{"formula": "CsCr3Se3S2", "sg": "P21/m", "xc": "GGA-PBE", "average volume per atom [Å³/atom]": 21.9}
{"formula": "cubic Ba₂HoO₆Ru", "sg": "Fm3̄m", "xc": "r²SCAN", "ρ_calc [g/cm3]": 7.31, "decomposition energy (negative if stable) [meV/atom]": -74}
{"formula": "rhombohedral potassium monoferrite", "sg": "R3̄m", "xc": "r²SCAN", "ρ_calc [g/cm3]": 4.24, "decomposition energy (negative if stable) [meV/atom]": 184, "energy of cohesion [eV atom⁻¹]": 4.42}
{"formula": "monoclinic sodium tellurate(IV)", "sg": "Cc", "xc": "r²SCANh", "calculated energy gap [eV]": 4.06}
{"formula": "PaCoAs2", "sg": "P4/nmm", "xc": "r²SCAN", "calculated energy gap [eV]": 0.00}
{"formula": "CeRu2Si2", "sg": "I4/mmm", "xc": "r²SCAN", "G-modulus [GPa]": 85, "modulus of elasticity in tension [GPa]": 211}
{"formula": "monoclinic B₂Li₂O₅Zn", "sg": "P2₁/c", "xc": "HSE06", "calculated minimum direct band gap [eV]": 6.45, "ρ_calc [g/cm3]": 3.76, "decomposition energy (negative if stable) [meV/atom]": 30}
{"formula": "trigonal GaIY", "sg": "P3̄m1", "xc": "r²SCAN+D4", "magnetization M [μ_B/atom]": 0.00}
{"formula": "hexagonal BCSc", "sg": "P6̄m2", "xc": "r²SCAN", "G-modulus [GPa]": 225, "modulus of elasticity in tension [GPa]": 510}
{"formula": "trigonal ClMnNZn", "sg": "P3m1", "xc": "HSE06", "calculated energy gap [eV]": 0.00}
{"formula": "rhombohedral B₂FeO₆Sn", "sg": "R3̄", "xc": "r²SCAN+U", "magnetization M [μ_B/atom]": 0.00}
{"formula": "tetragonal yttrium oxide chloride", "xc": "HSE06", "calculated minimum direct band gap [eV]": 6.43}
{"formula": "BiNbO4", "sg": "Cc", "xc": "GGA-PBE", "average volume per atom [Å³/atom]": 14.6, "observed": "BiNbO4 (P-1): volume = 13.55 Å³/atom (diffraction)"}
{"formula": "cubic lithium strontium hexafluoroaluminate", "sg": "F4̄3m", "xc": "the Bethe-Salpeter equation (on r²SCAN's bands)", "Bethe-Salpeter binding energy Eb of the first singlet exciton [eV]": 1.731, "E(first bright exciton) − E(S1) [meV]": 539, "total oscillator strength f_tot of the first bright exciton [per nm³]": 17.86, "first bright exciton's oscillator strength in its most strongly absorbed polarisation [per nm³]": 17.9, "exciton singlet–triplet splitting [meV]": 263.5}
{"formula": "orthorhombic CuSb₂Te₄Tl", "sg": "Cmc2₁", "case": "temperature: 300, doping: 20", "xc": "scattering in proportion to the density of states in r²SCAN with spin-orbit coupling", "thermopower at 300 K for electron doping of 10²⁰ cm⁻³ in the DOS scattering model [μV K⁻¹]": -30, "thermoelectric power for 10²⁰ holes/cm³ at 300 K in the DOS scattering model [μV K⁻¹]": 72}
{"formula": "orthorhombic BMoOs", "sg": "Pnma", "xc": "r²SCAN", "incompressibility [GPa]": 338}
{"formula": "tetragonal BeGe₂N₄Zn", "sg": "P4̄2m", "xc": "HSE06", "calculated energy gap [eV]": 3.57}
{"formula": "trigonal Br₆K₂LiRh", "sg": "P3̄m1", "xc": "HSE06", "calculated energy gap [eV]": 2.84}
{"formula": "FeO", "sg": "C2/c", "xc": "r²SCAN+U", "current spin polarization P (maximized over direction) [%]": 0.0, "largest altermagnetic band splitting [eV]": 0.00, "mean altermagnetic band splitting [eV]": 0.000, "energy by which the lowest altermagnetic ordering is favored over its best non-AM competitor [meV per magnetic atom]": -18.6}
{"formula": "tetragonal potassium tetrachlorochromate(II)", "sg": "I4/mmm", "xc": "HSE06", "calculated energy gap [eV]": 0.65}
{"formula": "tetragonal Ba₃Co₂O₆", "sg": "I4/mmm", "case": "double counting: following, kelvin: 600", "xc": "PBEsol+DMFT at 600 K", "magnetic-ion contribution to the states at the poorer edge of that gap [%]": 73}
{"formula": "monoclinic AgF₆Si", "sg": "P2₁", "xc": "r²SCAN", "maximum magnetic moment on an individual atom [μ_B]": 0.50, "magnetisation μ0M [T]": 0.00, "energetic preference for ferromagnetism over the lowest-lying alternative ordering [meV per magnetic atom]": -28}
{"formula": "Sc3Pd2Au5Zn4", "sg": "R-3m", "xc": "r²SCAN", "incompressibility [GPa]": 126}
{"formula": "monoclinic AgAl₂NaS₄", "sg": "Pc", "xc": "r²SCAN+rVV10", "ΔEf [eV atom⁻¹]": -1.14}
{"formula": "tetragonal CrMg₂N₄Sr", "sg": "I4̄2m", "xc": "HSE06", "calculated energy gap [eV]": 2.16}
{"formula": "cubic thallium fluorosilicate", "sg": "Fm3̄m", "xc": "r²SCAN+rVV10", "ρ_calc [g/cm3]": 6.32, "decomposition energy (negative if stable) [meV/atom]": 8, "energy of cohesion [eV atom⁻¹]": 4.54, "observed": "density = 5.72 g/cm³"}
{"formula": "trigonal Bi₇Br₃Se₉", "sg": "P3", "xc": "r²SCAN+rVV10", "ρ_calc [g/cm3]": 6.82, "decomposition energy (negative if stable) [meV/atom]": 57, "energy of cohesion [eV atom⁻¹]": 2.93}
{"formula": "Ba2EuO3", "sg": "Cmcm", "xc": "r²SCAN+rVV10", "ΔEf [eV atom⁻¹]": -2.87}
{"formula": "monoclinic CoFe₂Se₄", "sg": "P2₁/m", "xc": "r²SCAN", "remark": "the magnetic order is undecided", "magnetization M [μ_B/atom]": 0.00}
{"formula": "cubic LiNiScSi", "sg": "F4̄3m", "xc": "GGA-PBE", "average volume per atom [Å³/atom]": 13.3}
{"formula": "rhombohedral Mn₃N₈P₃", "sg": "R3̄m", "xc": "GGA-PBE", "incompressibility [GPa]": 285}
{"formula": "cubic BaCo₄GeO₇", "sg": "F4̄3m", "xc": "r²SCAN+U", "maximum magnetic moment on an individual atom [μ_B]": 2.35, "magnetisation μ0M [T]": 0.00, "energetic preference for ferromagnetism over the lowest-lying alternative ordering [meV per magnetic atom]": -113}